When unstrained InAs (F-43m) is measured, the volume is 27.79 Å³/atom (diffraction). According to LDA, wurtzite indium monoarsenide ([0001] axis strained uniaxially by +1%) has a mean atomic volume of 28.0 Å³ per atom. At the PBEsol+SOC level, Hf5Os4Co (P4/mmm) (+3% biaxial strain in (001), no Poisson relaxation) (remark: doubtful) shows a near-Fermi-level density of states (DOS, window half-width ≈ 0.2 eV) of 0.359 states/eV per atom. According to LDA, Fe2Pt (Fd-3m) (noncoplanar tetrahedral spin state) has a near-Fermi-level density of states (DOS, window half-width ≈ 0.2 eV) of 1.363 states/eV per atom, a largest atomic spin magnetic moment of 1.777 μ_B and a relative energy ΔE (FM start = 0) of 143.2 meV per Fe atom. According to PBEsol, Ga4Al2PSb5 (R3) (-4.5% biaxial strain in the (10-10) plane) has a strain energy of 39.35 meV atom⁻¹ and a ⟨σ_∥⟩ (tension positive) of -4.892 GPa. At the non-SCC DFTB (tight binding) level, silicon(IV) oxide (I4_1/amd) shows a ΔE relative to C2/m of 101.3 meV atom⁻¹. According to LDA, Rh2NiAl4 (R-3m) (-3% isotropic strain within the (0001) plane) has a near-Fermi-level density of states (DOS, window half-width ≈ 0.2 eV) of 0.261 states/eV per atom. According to rev-vdW-DF2, PtHfMoS6 (P3m1) has a heat of formation of -0.93 eV per atom. According to evGW0@r²SCAN, carbon diselenide (Pnma) has a calculated smallest valence-to-conduction band gap at the same k-point of 4.326 eV. According to r²SCAN, Hf5C4O (Immm) has a mean atomic volume of 12.4 Å³ per atom. At the PET-MAD-S 1.6 (machine-learned potential) level, Rb2GeH5F (I4mm) shows a polycrystalline shear modulus in the Voigt-Reuss-Hill approximation of 8.28 GPa, an E_VRH of 21.31 GPa, a C11 of 33.98 GPa, a C12 of 10.34 GPa, a C13 of 10.27 GPa and a C33 of 22.81 GPa. According to MN12-SX, SrAg2S2 (I4_1/amd) ([100] axis strained uniaxially by +1.5%) has a calculated energy gap of 3.17 eV. According to r²SCAN, Zr3SiN (Cmcm) has a heat of formation of -1.31 eV per atom. At the r²SCAN level, Fe2GaC (P6_3/mmc) (remark: not the ground state) shows a speed of sound (shear waves, polycrystal) of 3.352 km s⁻¹ and a Θ_D (elastic) of 507.6 K. At the PBEsol level, LuScGa2O6 (P-3) shows a directionally averaged hole effective mass (harmonic mean) of 1.552 m0. According to PBEsol, Ca4CdSn2 (R-3m) (8 GPa) has a near-Fermi-level density of states (DOS, window half-width ≈ 0.2 eV) of 0.304 states/eV per atom. At the PET-OMat-S (machine-learned potential) level, Sc2InSe (R-3m) shows a C44 of 48.72 GPa, a Poisson's ratio (Voigt–Reuss–Hill average) of 0.313, a longitudinal wave velocity of the polycrystalline aggregate of 4.532 km s⁻¹, a speed of sound (shear waves, polycrystal) of 2.365 km s⁻¹ and a Θ_D (elastic) of 278.4 K. According to r²SCAN, MoW5Ir4Ni2 (Cm) (-1.2% isotropic strain within the (001) plane) has a cell length a of 26.39 Å, a unit cell dimension b of 2.721 Å, a cell length c of 4.846 Å, a crystal density of 18.43 g cm⁻³, a ⟨d_NN⟩ of 2.653 Å and a shortest bond length from Ni to its first coordination sphere of 2.571 Å. At the BEEF-vdW level, CoRuAl (I4mm) shows a heat of formation of -0.29 eV per atom. According to PBE, TmFe2Al6Ge3 (P6/mmm) has a mean atomic volume of 16.9 Å³ per atom. According to r²SCAN, Ni2Cu7Sn3 (P3m1) (remark: doubtful: it includes the strain energy of another functional's geometry) has a heat of formation of 0.01 eV per atom. According to WC, YPb3 (Pm-3m) (remark: doubtful) has a near-Fermi-level density of states (DOS, window half-width ≈ 0.2 eV) of 0.540 states/eV per atom and an average band velocity magnitude at E_F of 6.088 10⁵ m/s. According to PBEsol+DMFT, CaRhO (P4_2/mmc) (lattice parameters set to CaRhN values) has a calculated energy gap of 0.00 eV. According to LDA, MnPd5Sb (P4/mmm) has a heat of formation of -0.26 eV per atom. According to optPBE-vdW, ZrSn2S2Se4 (Cm) (remark: doubtful: the gap is so narrow that the bands may be inverted) has a CBM effective mass of 0.93 m0. According to HSE06+BSE, magnesium metavanadate (C2/m) has an electron–hole binding energy of the lowest direct excitonic state of 1.963 eV, an energy of the lowest optically active exciton of 2.332 eV and a strong-absorption onset (α = 10 μm⁻¹) of 3.291 eV. According to r²SCAN, ZrWN2 (P-6) (-1% isotropic strain within the (0001) plane) has a calculated energy gap of 0.00 eV. According to r²SCAN+D4, C4H8N2O2Se (P-1) has a calculated energy gap of 2.60 eV. At the PBEsol+DMFT level, RhZn2Ga (P21/m) shows a calculated energy gap of 0.00 eV. At the r²SCAN level, Ru3CoPt2Ni2 (Pmmm) shows a near-Fermi-level density of states (DOS, window half-width ≈ 0.2 eV) of 0.909 states/eV per atom, a spin polarization P close to the Fermi level of -35.70 % and a largest atomic spin magnetic moment of 2.092 μ_B. At the LDA level, Ni3Ga (I4/mmm) shows a near-Fermi-level density of states (DOS, window half-width ≈ 0.2 eV) of 1.258 states/eV per atom and an average band velocity magnitude at E_F of 1.904 10⁵ m/s. At the PBEsol level, PtPd3Ni4 (I4/mmm) (remark: doubtful: the k-mesh, or the interpolation on it, may be too coarse) shows a net spin moment of 0.53 μB/atom. According to N12, Y3Sc2SiTe5 (C2/m) (-1.6% isotropic strain within the (010) plane) has a near-Fermi-level density of states (DOS, window half-width ≈ 0.4 eV) of 0.302 states/eV per atom.